Simulation summary

| crystal | space group | system | method | remark | net spin moment [μB/atom] | experiment |
|---|---|---|---|---|---|---|
| FeNi | Pm-3m | - | PBEsol | - | 1.73 | FeNi (alloy, Fm-3m): saturation moment per atom = 1.64 μB (magnetic induction) |
| TiNb2Mo3Co7 | R3m | - | PBE | - | 0.13 | - |
| CuZnO2 | P-4m2 | - | PBE | - | 0.22 | - |
| Mn3Ir2Al3 | P-6m2 | - | r2SCAN | - | 1.50 | - |
| Ba2TiFeO6 | P4/mmm | - | PBEsol | - | 0.34 | - |
| TiNi3 | Pm-3m | on the lattice of TiPt3 | LDA | - | 0.00 | - |
| monoclinic Cr3Se4 | C2/m | +1% uniaxial strain along [010] | LDA | - | 1.35 | - |
| Co5Ni2SiGe3 | P-6m2 | at 6 GPa | PBEsol | - | 0.18 | - |
| FePd | Pm-3m | at 4.5 GPa | PBEsol | not the ground state | 1.68 | FePd (alloy, Fm-3m) at ambient pressure: saturation moment per atom = 1.685 μB (magnetic induction) |
| La2CoNi2 | Cmce | - | PBE | - | 0.00 | - |
| FeMoSi2 | P21 | +2% biaxial strain in the (001) plane, other dimensions held | PBEsol | - | 0.14 | - |
| Ca2TiMnO6 | Fm-3m | - | r2SCAN | not the ground state | 0.30 | - |